compound & space group & system & experiment & method & result \\
\hline
AgSn2 & I4/mmm & Pb substituting for Sn, 1 in 18 & - & r²SCAN & lattice constant a 3.193 Å; lattice constant c 14.13 Å; mean distance from the doped site to its 12 nearest neighbours 3.342 Å; change in volume per atom 0.527 % \\
barium zirconate & I4/mcm & - & BaZrO3 (Pm-3m): band gap = 4.97 eV (powder, 295 K, diffuse reflectance) & r2SCAN+rVV10 & theoretical widest gap near the Fermi level 3.728 eV; theoretical gap between filled and empty levels 3.728 eV \\